Li2PtAl (F-43m) / rev-vdW-DF2 / volume per atom: 14 Å³ per atom [experimental value: volume 13.47 Å³/atom (diffraction)]
TaMoSi3C5 (R3m) / hybrid DFT (HSE06) / enthalpy of formation: 0.1 eV per atom